compound & symmetry & system & expt. & method & result \\
\hline
C40 chromium disilicide & - & - & formation enthalpy -24 kcal/mol (C40) & BEEF-vdW & enthalpy of formation -0.34 eV atom⁻¹ \\
CaZnOS & P63mc & - & - & revPBE+D3 & mean atomic volume 17.0 Å³ per atom \\
samarium scandate & Pnma & - & volume 12.70 Å³/atom (diffraction) & vdW-DF-cx & mean atomic volume 12.6 Å³ per atom \\
indium monotelluride & Fm$\bar{3}$m & - & InTe (I4/mcm): formation enthalpy -17.2 kcal/mol, or -0.373 eV/atom (298 K) & DFT (r2SCAN) & enthalpy of formation -0.39 eV atom⁻¹ \\
hessite (silver telluride) & - & - & a = 8.162, b = 4.467, c = 8.973 Å (monoclinic beta phase, P21/c setting, on the paper's own axes) & PBE+D3 & lattice parameter a 7.933 Å; lattice constant b 4.399 Å; cell parameter along the c axis 9.035 Å; crystallographic angle β 122.96 ° \\
chalcopyrite silver indium selenide & I$\bar{4}$2d & - & formation enthalpy -241.8 kJ/mol, or -0.6265 eV/atom & SCAN & enthalpy of formation -0.48 eV atom⁻¹ \\
rhombohedral praseodymium aluminate & - & - & - & rVV10 & aggregate shear modulus 115 GPa; Young's modulus (isotropic average) 285 GPa; effective isotropic Poisson ratio 0.244; C11 341 GPa; C12 121 GPa; C13 89.3 GPa \\
LiNiPO4 & Pnma & - & - & revPBE & enthalpy of formation -1.72 eV atom⁻¹ \\
zinc-blende beryllium telluride & - & structure from r2SCAN relaxation & band gap 2.7 eV (zincblende) & B3LYP & computed band gap 3.35 eV \\
cesium antimony bromide & P$\bar{3}$m1 & - & a = 7.896, c = 9.699 Å (trigonal layered halide perovskite, synchrotron powder XRD) & vdW-DF3-opt2 & lattice parameter a 7.806 Å; cell parameter along the c axis 9.661 Å \\
barium-I & - & - & a = 5.019 Å (cubic) & DFT (r2SCAN) & lattice parameter a 5.067 Å \\
PbB4O7 & Pmn21 & - & - & DFT (r2SCAN) & atomisation energy per atom 6.33 eV atom⁻¹ \\